Simulation summary

| compound | space group | system | theory | remark | result | measured |
|---|---|---|---|---|---|---|
| Sr2NiTeO6 | P4/mcc | - | DFT (r2SCAN) | not the ground state | magnetic moment 0.19 μB/atom | - |
| HfNbNO3 | P2_1, no. 4 | -0.5% (001) biaxial strain | DFT (r2SCAN) | - | calculated smallest direct gap 2.978 eV | - |
| ceria (CeO2) | Fm-3m | +1.5% uniaxial strain along [111] | DFT-PBE | - | lowest optical phonon at the zone centre (negative if imaginary) 247.1 cm⁻¹; mean electronic relative permittivity 7.963; long-wavelength refractive index (mean over directions) 2.822 | unstrained CeO2 (fluorite, Fm-3m): electronic permittivity = 5.31, refractive index = 2.2 (infrared) |
| HfZrNi6 | P-6m2, no. 187 | -1.5% (10-10) biaxial strain | vdW-DF-C09 | - | density of states within about 0.2 eV of the Fermi level 0.241 states/eV per atom | - |
| InGaO3 | R3c, no. 161 | -3% (11-20) biaxial strain | DFT-PBEsol | - | calculated smallest direct gap 1.619 eV | unstrained InGaO3 (β-Ga2O3 type, C2/m): band gap = 3.3 eV (approximate) |
| Hf2TiNb2N5 | Immm, no. 71 | +2.25% (010) biaxial strain | DFT (r2SCAN) | - | density of states within about 0.2 eV of the Fermi level 0.426 states/eV per atom | - |
| rutile GeO2 | - | 5 GPa | DFT (r2SCAN) | without LO-TO splitting | highest zone-center phonon 880 cm-1 | GeO2 (rutile, P42/mnm) at ambient pressure: highest zone-centre phonon = 870 cm⁻¹ (single crystal, B2g, Raman) |
| Hf3N4 | I-43d, no. 220 | - | DFT (r2SCAN) | - | shear modulus (Hill average) 31.98 GPa; Young's modulus (Hill average) 89.52 GPa; elastic constant C11 168.1 GPa; elastic constant C12 139.2 GPa; elastic constant C44 54.07 GPa | - |
| bcc Sr | - | - | rSCAN | - | volume 55.9 Å³/atom | Sr (Fm-3m): volume = 56.32 Å³/atom (diffraction) |
| Ni3Sn4 | C2/m, no. 12 | 6 GPa | LAK | - | density of states within about 0.2 eV of the Fermi level 0.365 states/eV per atom | - |
| RuNiAl3 | I4mm, no. 107 | - | SevenNet-l3i5 (machine-learned potential) | - | formation energy -0.63 eV/atom | - |
| Hf3V2N5 | Immm, no. 71 | - | DFT (r2SCAN) | - | density of states within about 0.2 eV of the Fermi level 0.337 states/eV per atom | - |